r2SCAN run on MoMn3Ni12 in P4/mmm, #123 finished: volume = 11 Å^3/atom
r2SCAN run on Li3Al2VO6 in C2/m, #12 finished: bulk elastic modulus = 148 GPa
r2SCAN+DMFT at 600 K with a fixed double counting, paramagnetic run on Mn10Sn3Ge3 in P-62m, #189, double counting: fixed, kelvin: 600 finished: DMFT spectral gap in the paramagnetic state = 0.0 eV, maximum persistent local magnetic moment along one axis in the paramagnetic state (DMFT) = 3.46 Bohr magnetons, largest equal-time local moment along one axis in DMFT = 3.63 Bohr magnetons
r2SCAN+rVV10 run on Cu2HgSnTe2S2 in P1, #1 finished: bulk elastic modulus = 61 GPa
r2SCAN run on L10 iron platinum finished: density ρ = 14.98 g/cm^3, formation energy with respect to competing phases = -49 meV atom⁻¹, crystal binding energy relative to isolated atoms = 5.51 eV/atom, DOS(E_F) = 0.62 per eV per atom; vs experiment: FePt (tetraferroplatinum, tetragonal, P4/mmm): density 15.16 g/cm³
r2SCAN run on Zr5As2Te4 in R-3m, #166 finished: work function ϕ of the energetically favoured termination of the easiest-to-form crystal face = 5.00 eV
BEEF-vdW run on Zr4CoBi2 in I4/mcm, #140, compare: mixture finished: formation energy calculated with the BEEF-vdW functional = -0.358 eV/atom, BEEF-vdW ensemble spread in E_form = 0.111 eV/atom, ensemble error estimate for the energy with respect to the mixture of competing phases = 48 meV atom⁻¹, share of ensemble functionals that energetically favor it over the mixture of competing phases = 68 %
r2SCAN run on BiV3O9 in C2, #5, spin-unpolarized finished: formation energy per atom = -2.3 eV/atom
r2SCAN run on Li2CaO2 in P-3m1 finished: bulk elastic modulus = 99 GPa
r2SCAN run on AcPt3 in Pm-3m, #221, (221) surface plane, slab: large finished: H adsorption energy (r2SCAN) = -0.62 eV
r2SCAN run on Ta63MoN64 in I4/mmm, #139 finished: formation energy per atom = -1.0 eV/atom
the study of doping limits (r2SCAN+rVV10, against HSE06's band edges) run on Na3SiTe3 in P21/c finished: upper limit of the Fermi level under n-type doping, measured down from the CBM = 0.978 eV, VBM-referenced Fermi energy at the hole-doping limit = 0.56 eV
r2SCAN run on BaRh3As2 in C2/m, #12 finished: formation energy per atom = -0.8 eV/atom
r2SCAN run on La4H in P-43m, #215, spin-unpolarized finished: volume = 32 Å^3/atom
PBEsol run on MoZn7 in Fm-3m finished: bulk elastic modulus = 120 GPa
r2SCAN, against HSE06's band edges run on stannite copper zinc germanium sulfide, substitutional Ru on the Cu site (RuCu) finished: donor ionization energy = 0.93 eV, acceptor ionisation energy (E_A − E_V) = 1.49 eV, trap depth of the deepest defect level, relative to the nearest band edge = 0.71 eV
HSEsol run on Ca2MgBi2 in Cmc21, #36 finished: magnetic moment = 0.0 Bohr magnetons per atom
B3LYP run on Ca7Zn24SnO32 in P1, #1, spin-unpolarized finished: formation energy per atom = -1.9 eV/atom
r2SCAN+rVV10 run on ZrTaN2 in P4/mmm, #123, (100) surface plane finished: work function Φ = 2.6 eV
r2SCAN+rVV10 run on CsRbS in P4/nmm, #129 finished: volume = 37 Å^3/atom
r2SCAN run on Y5Si2B8 in P4/mbm finished: volume = 14 Å^3/atom
HSE06 run on half-Heusler titanium nickel tin in F-43m, #216 finished: calculated energy gap = 0.6 eV
r2SCAN+rVV10 run on Y2CuGe3 in Fmmm, #69 finished: G = 64 GPa, Young's modulus = 156 GPa
evGW0 run on β-zirconium nitride chloride finished: calculated energy gap = 3.2 eV; vs experiment: band gap 2.5 eV
r2SCAN+U run on Sr3MnTiO7 in Cmcm, neutral O vacancy finished: vacancy-induced change in total magnetic moment = 2 Bohr magnetons
r2SCAN run on Tb2PtAl4Si2 in I4/mmm, #139, (114) surface plane finished: work function Φ = 4.3 eV
r2SCAN+rVV10 run on chalcopyrite MgSnP2 finished: bulk elastic modulus = 64 GPa
RPBE run on BaIrO2 in Cmcm, (110) surface finished: adsorption energy of CO calculated with the RPBE functional = -0.77 eV
r2SCANh run on Ag4ZrIr3(SO4)8 in P-1 finished: volume = 13 Å^3/atom
HSE06 run on Tl2(IO3)3 in P-1, #2 finished: calculated energy gap = 3.0 eV
r2SCAN run on ZrOsSi in P-62m, #189 finished: volume = 16 Å^3/atom
r2SCAN+rVV10 run on AgMg2GaTe4 in I-42m, #121 finished: bulk elastic modulus = 43 GPa